Computed values

tetragonal CdS in P4_2/mnm
functional: PBEsol+D3(BJ)
V/N: 24.9 A^3/atom
lab value: CdS (F-43m): volume = 24.81 Å³/atom (diffraction)